## rock-salt ScN in Fm-3m
PBE results
cell volume per atom: 11.5 Å³/atom
experimental value: volume = 11.46 Å³/atom (diffraction)